DFT results

We ran rVV10 on carbon ditelluride (CTe2) [Ibam, orthorhombic] (at 6 GPa) and found that its density of states within about 0.4 eV of the Fermi level is 0.425 states/eV per atom.
We ran DFT-r2SCAN on Pd8Sn3Pb [Pm, monoclinic] (-3% uniaxial strain along [100], other dimensions held) and found that its density of states within about 0.4 eV of the Fermi level is 0.348 states/eV per atom.
We ran DFT-PBEsol on NaGe6 [Cmcm, orthorhombic] and found that its density of states within about 0.4 eV of the Fermi level is 0.305 states/eV per atom.
When pyrite iridium(IV) selenide is calculated with DFT (LDA), the density of states within about 0.4 eV of the Fermi level is 0.708 states/eV per atom, the shear modulus (Hill average) is 70.74 GPa, the Young's modulus (Hill average) is 184.7 GPa, the elastic constant C11 is 268.7 GPa, the elastic constant C12 is 102.5 GPa and the elastic constant C44 is 63.51 GPa.
We ran revTPSS on Na3Li3Zn2NiO6 [P31m, trigonal] (remark: doubtful: the average over energy may be far from the value at the Fermi level itself, and can even change the other way) and found that its density of states within about 0.4 eV of the Fermi level is 0.212 states/eV per atom.
We ran r²SCAN+D3(BJ)-ATM on C2H6Te6 [P21/c, monoclinic] and found that its density of states within about 0.4 eV of the Fermi level is 0.210 states/eV per atom.
When Ta3Y2S6 [R32, rhombohedral] is calculated with DFT-r2SCAN, the density of states within about 0.4 eV of the Fermi level is 0.587 states/eV per atom.
Measurements on URh2Si2 (ThCr2Si2 type, I4/mmm) find an ordered moment of 2 μB (for U). When URh2Si2 [Fmmm] is calculated with PBEsol+SOC, the density of states within about 0.4 eV of the Fermi level is 1.295 states/eV per atom, the largest spin moment on one atom is 1.291 μB and the largest orbital moment on one atom, in size is 1.978 μB.
When copper(II) hexafluorozirconate (CuZrF6) [R-3, rhombohedral] is calculated with DFT-PBEsol (remark: doubtful: the average over energy may be far from the value at the Fermi level itself, and can even change the other way), the density of states within about 0.4 eV of the Fermi level is 0.325 states/eV per atom.
When HfMoZr4N6 [Pm] (+1.2% uniaxial strain along [001]) is calculated with DFT-r2SCAN, the density of states within about 0.4 eV of the Fermi level is 0.314 states/eV per atom, the energy relative to the unstrained cell is 1.622 meV/atom and the uniaxial stress, positive in tension is 3.788 GPa.
When Ba3CaTi4O10 [I4/mmm] is calculated with DFT-HSE06, the density of states within about 0.4 eV of the Fermi level is 0.191 states/eV per atom, the spin polarisation near the Fermi level is 43.06 % and the largest spin moment on one atom is 0.189 μB.
We ran rev-vdW-DF2 on ordered SnS1.25Te0.75 [P3m1, trigonal] (-2% uniaxial strain along [1-100]) and found that its density of states within about 0.4 eV of the Fermi level is 0.372 states/eV per atom, its energy relative to the unstrained cell is 2.103 meV/atom and its uniaxial stress, positive in tension is -1.190 GPa.
In the lab, unstrained Mn3Sn2 (Pnma) shows an ordered moment of 3 μB (powder, for Mn, neutron diffraction at low temperature). When Mn3Sn2 [Pnma, orthorhombic] (+1.8% shear strain between [100] and [010]) is calculated with DFT-r2SCAN, the density of states within about 0.4 eV of the Fermi level is 0.596 states/eV per atom, the spin polarisation near the Fermi level is -44.37 % and the largest spin moment on one atom is 3.809 μB.
We ran DFT-r2SCAN on Mg2VPN4 [Fmm2, orthorhombic] and found that its density of states within about 0.4 eV of the Fermi level is 0.215 states/eV per atom and its largest spin moment on one atom is 1.637 μB.
When Be8HfNb3 [Fmmm] is calculated with DFT-PBEsol, the density of states within about 0.4 eV of the Fermi level is 0.413 states/eV per atom.
We ran DFT-HSE06 on CuPtAl12 [R-3, rhombohedral] and found that its density of states within about 0.4 eV of the Fermi level is 0.297 states/eV per atom.
When V5Co6Si [Cmmm] is calculated with BEEF-vdW, the density of states within about 0.4 eV of the Fermi level is 0.943 states/eV per atom, the spin polarisation near the Fermi level is 48.02 % and the largest spin moment on one atom is 1.212 μB.
We ran DFT-r2SCAN on Zr3Co8In [P3m1, trigonal] (spins ferromagnetic) and found that its density of states within about 0.4 eV of the Fermi level is 0.977 states/eV per atom, its spin polarisation near the Fermi level is -43.70 % and its largest spin moment on one atom is 1.734 μB.
When TaNbVWTe8 [Cm] (+4.5% biaxial strain in the (100) plane) is calculated with r²SCAN+rVV10, the density of states within about 0.4 eV of the Fermi level is 0.479 states/eV per atom, the spin polarisation near the Fermi level is 1.92 %, the largest spin moment on one atom is 1.881 μB, the energy relative to the unstrained cell is 36.19 meV/atom and the mean in-plane stress, positive in tension is 4.607 GPa.
When HfTa2W8 [C2/m, monoclinic] (+1.5% uniaxial strain along [001], other dimensions held) is calculated with DFT-r2SCAN, the density of states within about 0.4 eV of the Fermi level is 0.509 states/eV per atom, the energy relative to the unstrained cell is 4.687 meV/atom and the uniaxial stress, positive in tension is 5.994 GPa.
We ran MGGAC on In2SnGeGa2Se6 [Amm2, orthorhombic] (+2.25% biaxial strain in the (001) plane, other dimensions held) and found that its density of states within about 0.4 eV of the Fermi level is 0.354 states/eV per atom.
When La2SbSe [P4/mmm, tetragonal] is calculated with DFT-PBEsol, the density of states within about 0.4 eV of the Fermi level is 0.463 states/eV per atom and the energy relative to the R-3m order is 17.59 meV/atom.
We ran DFT-HSE06 on Co9AgCu2 [P-1, triclinic] (-1% biaxial strain in the (001) plane) and found that its density of states within about 0.4 eV of the Fermi level is 0.297 states/eV per atom, its spin polarisation near the Fermi level is -28.72 %, its largest spin moment on one atom is 2.212 μB, its energy relative to the unstrained cell is 1.513 meV/atom and its mean in-plane stress, positive in tension is -1.826 GPa.
We ran DFT-r2SCAN on Co2PtNi2Al5 [P4mm, tetragonal] (P4mm order with 27% unlike pairs) and found that its density of states within about 0.4 eV of the Fermi level is 0.460 states/eV per atom and its energy relative to the P4mm order with 9% unlike pairs is 2.882 meV/atom.
We ran r²SCAN+rVV10 on CrMo2O8 [P-3m1, trigonal] and found that its density of states within about 0.4 eV of the Fermi level is 0.298 states/eV per atom, its spin polarisation near the Fermi level is 99.65 % and its largest spin moment on one atom is 2.022 μB.
We ran DFT-r2SCAN on Mn2C [Pnnm, orthorhombic] (spins parallel) (remark: doubtful) and found that its density of states within about 0.4 eV of the Fermi level is 0.426 states/eV per atom, its spin polarisation near the Fermi level is -17.82 % and its largest spin moment on one atom is 2.553 μB.
We ran BEEF-vdW on Ta2RhAuCo2Cd2 [P-4m2, tetragonal] (+3% biaxial strain in the (110) plane) and found that its density of states within about 0.4 eV of the Fermi level is 0.641 states/eV per atom, its spin polarisation near the Fermi level is 0.33 % and its largest spin moment on one atom is 1.102 μB.
We ran MS0 on Co6HfTaTiSi6 [Fmm2, orthorhombic] and found that its density of states within about 0.4 eV of the Fermi level is 0.420 states/eV per atom.
We ran N12 on Ta2Fe3Co [P63/mmc] and found that its density of states within about 0.4 eV of the Fermi level is 1.306 states/eV per atom, its spin polarisation near the Fermi level is 3.45 % and its largest spin moment on one atom is 0.959 μB.
We ran DFT-r2SCAN on Ca3Fe2CuO8 [Pmmm, orthorhombic] and found that its density of states within about 0.4 eV of the Fermi level is 0.184 states/eV per atom, its spin polarisation near the Fermi level is -17.25 % and its largest spin moment on one atom is 3.294 μB.
When Nb4ZrSTe9 [Cm, monoclinic] is calculated with rVV10, the density of states within about 0.4 eV of the Fermi level is 0.474 states/eV per atom.
We ran DFT-r2SCAN on Pt2Pd8MgInGe2 [I4/mmm, tetragonal] (+1.2% biaxial strain in the (001) plane) and found that its density of states within about 0.4 eV of the Fermi level is 0.564 states/eV per atom, its energy relative to the unstrained cell is 2.249 meV/atom and its mean in-plane stress, positive in tension is 1.886 GPa.